First-principles data

Within AFQMC on cohesion (against r2SCAN), thallium magnesium fluoride (TlMgF₃) (Pm3̄m, cubic) is found to have an auxiliary-field quantum Monte Carlo correction to the cohesive energy of -0.02 eV/atom.
sodium cyanate (NaOCN) (R3m, rhombohedral) was studied in r2SCAN meta-GGA, where its atomic volume equals 14 Å³ per atom. Experiment gives NaOCN (R3m) a volume of 13.93 Å³/atom (diffraction).